Simulation summary

- GeSi₂ [I4̄m2], [001] axis strained uniaxially by -2.4%: GFN1-xTB (tight binding) calculated energy band gap 0.25 eV
- TiMnTe4 [P-3m1], at 1 GPa: r²SCAN+rVV10 wavenumber of the lowest-lying optical phonon at the Brillouin zone centre (negative if imaginary) 25.79 1/cm
- Na₂ZrCl₆ [R3̄]: r2SCAN meta-GGA (remark: doubtful) electron effective mass 3.43 m0
- Mg₅S₃Se₂ [Cm], -1.2% biaxial strain parallel to (001): HSE06 hybrid DFT calculated smallest direct gap 3.884 eV
- TiGeO₄ [I4̄m2], -3.6% biaxial strain parallel to (110): SG4 energy difference ΔE with respect to the unstrained lattice 24.08 meV per atom, direction-averaged in-plane stress σip (positive for tension) -9.621 GPa
- Hf₂TiS₄Se₂ [P3m1]: TASK (remark: doubtful) electron effective mass 1.03 m0
- In₂O₃ [C2/m], [100] axis strained uniaxially by +1.5%: r²SCAN+D4 calculated smallest direct gap 1.365 eV; vs measured: unstrained In2O3 (Ia-3): optical gap = 3.7 eV (roughly, the onset of strong absorption, above a weak onset, at an unstated temperature)
- Na₂AuCoO₄ [Cm]: r2SCAN meta-GGA magnetization M 0.00 μB/atom